At the DFT-PBEsol level, TiPt (Cmcm, orthorhombic) shows a unit cell dimension a of 2.824 angstrom, a b of 9.982 angstrom, a c-axis length of 4.397 angstrom, a volumetric mass density of 13.02 g/cc and an average nearest-neighbour interatomic distance of 2.588 angstrom. According to DFT-r2SCAN, loellingite FeAs2 has a unit cell dimension a of 5.250 angstrom, a b of 5.964 angstrom, a c-axis length of 2.871 angstrom, a volumetric mass density of 7.599 g/cc, an average nearest-neighbour interatomic distance of 2.358 angstrom and a minimum distance from Fe to its nearest neighbors of 2.358 angstrom. Experimentally, FeAs2 (Pnnm) has a = 5.291, b = 5.987, c = 2.88 Å (powder XRD, on the paper's own axes) and a density of 7.4 g/cm³ (loellingite). According to DFT-r2SCAN, Mg4AsPN6 (Cm, monoclinic) has a unit cell dimension a of 5.698 angstrom, a b of 9.825 angstrom, a c-axis length of 4.877 angstrom, a volumetric mass density of 3.493 g/cc, an average nearest-neighbour interatomic distance of 1.817 angstrom and a cell angle beta (conventional cell) of 90.18 deg. At the DFT-r2SCAN level, BaTeSe2 (P4mm, tetragonal) shows a unit cell dimension a of 5.413 angstrom, a c-axis length of 4.350 angstrom, a volumetric mass density of 5.509 g/cc, an average nearest-neighbour interatomic distance of 2.953 angstrom, a minimum distance from Se to its nearest neighbors of 2.786 angstrom and a largest Se–ligand distance in the first coordination shell of 2.786 angstrom. According to r²SCAN+D3(BJ), ZrSn2S3Se3 (P3m1, trigonal) has a unit cell dimension a of 3.738 angstrom, a c-axis length of 18.18 angstrom, a volumetric mass density of 4.997 g/cc, an average nearest-neighbour interatomic distance of 2.619 angstrom, a minimum distance from Sn to its nearest neighbors of 2.595 angstrom and a largest Sn–ligand distance in the first coordination shell of 2.684 angstrom. According to DFT-HSE06, Pb2Sn2HgS5 (Cm, monoclinic) (-0.75% biaxial strain in the (010) plane) has a unit cell dimension a of 7.311 angstrom, a b of 4.229 angstrom, a c-axis length of 16.67 angstrom, a volumetric mass density of 6.527 g/cc, an average nearest-neighbour interatomic distance of 2.633 angstrom and a minimum distance from S to its nearest neighbors of 2.360 angstrom. At the DFT-r2SCAN level, MgCdInBi (Pmmm, orthorhombic) (-0.8% uniaxial strain along [001]) shows a unit cell dimension a of 4.343 angstrom, a b of 4.457 angstrom, a c-axis length of 5.240 angstrom, a volumetric mass density of 7.538 g/cc, an average nearest-neighbour interatomic distance of 3.112 angstrom and a minimum distance from Cd to its nearest neighbors of 3.112 angstrom. At the DFT-r2SCAN level, Zr2GaSb3 (P-4m2) shows a unit cell dimension a of 3.933 angstrom, a c-axis length of 8.769 angstrom, a volumetric mass density of 7.558 g/cc and an average nearest-neighbour interatomic distance of 2.916 angstrom.